Simulation summary

Q: What does vdW-DF3-opt1 give for Zn₆S₃Se₂Te (P3m1) (-0.75% biaxial strain in the (0001) plane) (remark: doubtful: the gap is so narrow that the bands may be crossed or inverted)?
A: The calculated smallest direct gap is 0.062 eV.

Task: estimate the DSH result for Li₂SiS₃ (Cmc2₁) (at 2 GPa).
Answer: calculated smallest direct gap 5.297 eV

Q: What does HSE06 give for GaIn₄PAs₄ (R3m) (+4.5% biaxial strain in the (0001) plane)?
A: The calculated smallest direct gap is 0.367 eV.

Task: estimate the LC-ωPBE result for palmierite-type V₂Sr₃O₈ (+3% biaxial strain in the (10-10) plane, other dimensions held).
Answer: calculated smallest direct gap 10.97 eV
When unstrained V2Sr3O8 (rhombohedral, R-3m) is measured, the optical gap is 3.85 eV (fundamental absorption boundary, optical absorption).

Task: estimate the HSE06 result for GeSi2 (P3m1).
Answer: calculated smallest direct gap 1.975 eV

Task: estimate the HSE06 result for IrAuSe₂ (R3̄m).
Answer: calculated smallest direct gap 2.215 eV

Q: What does r²SCAN0 give for Pb2MgSn3Se6 (C2/m)?
A: The calculated smallest direct gap is 1.603 eV.

Task: estimate the HSE06 result for Bi₂Na₂O₂SSe (P4mm) (+1.5% uniaxial strain along [001]).
Answer: calculated smallest direct gap 2.117 eV

Q: What does GW (G₀W₀@r²SCAN) give for Cl (P2₁/c) (at 4.5 GPa)?
A: The calculated smallest direct gap is 4.221 eV.

Q: What does HSE06 give for A-type Y₂O₃ (P3̄m1) (+2.4% biaxial strain in the (0001) plane, other dimensions held)?
A: The calculated smallest direct gap is 5.742 eV.
When unstrained Y2O3 (cubic, Ia-3) is measured, the band gap is 5.6 eV.

Task: estimate the HSE06 result for zinc-blende CdSe (-3% biaxial strain in the (110) plane, other dimensions held).
Answer: calculated smallest direct gap 1.561 eV, energy relative to the unstrained cell 19.77 meV/atom and mean in-plane stress, positive in tension -3.849 GPa
Experiment gives unstrained CdSe (sphalerite, F-43m) a band gap of 1.7 eV (300 K, direct).

Q: What does M08-HX give for SnSi3 (Imm2) (+1.6% uniaxial strain along [001], other dimensions held)?
A: The calculated smallest direct gap is 2.794 eV.

Q: What does HSE06 give for Zn₂Cd₄Se₅Te (P3m1) (at 2 GPa)?
A: The calculated smallest direct gap is 0.778 eV.

Task: estimate the M08-SO result for Ag₂SrS₂ (I4₁/amd) (-1% uniaxial strain along [110]).
Answer: calculated smallest direct gap 4.800 eV

Q: What does PBEsol give for ZnGa2SiAs4 (I-42m) (+2% biaxial strain in the (100) plane)?
A: The calculated smallest direct gap is 0.513 eV.

Task: estimate the PBE0 result for In₃P₂Bi (I4̄m2) (on the lattice of In3P2Sb).
Answer: calculated smallest direct gap 0.595 eV

Task: estimate the HSE06 result for AuRb₄Cl₃ (Pm3̄m).
Answer: calculated smallest direct gap 4.319 eV

Q: What does r²SCAN give for MgGeN₂ (R3̄m) (-1.5% biaxial strain in the (10-10) plane)?
A: The calculated smallest direct gap is 3.660 eV.
When MgGeN2 (Pna21) is measured, the band gap is 4.28 eV (film, optical transmittance).

Q: What does ωB97X give for IrCdRbBr₄Cl₂ (C2) (+2.4% biaxial strain in the (100) plane)?
A: The calculated smallest direct gap is 8.389 eV.

Task: estimate the HSE06 result for CdSrAg₂Cl₆ (R3).
Answer: calculated smallest direct gap 3.758 eV

Task: estimate the LDA result for HfY₂MgO₆ (R3̄).
Answer: calculated smallest direct gap 4.544 eV

Task: estimate the r²SCAN0 result for BiSeO (I4/mmm) (+2% uniaxial strain along [001]).
Answer: calculated smallest direct gap 2.072 eV

Q: What does LDA give for rhombohedral ZnIn2S4 (R3m) (+1.5% biaxial strain in the (0001) plane)?
A: The calculated smallest direct gap is 0.193 eV.
In the lab, unstrained ZnIn2S4 (R3m) shows a band gap of 2.86 eV (300 K, direct, allowed, optical).

Task: estimate the RS-DDH result for InSc₂Y₂N₅ (Immm).
Answer: calculated smallest direct gap 1.580 eV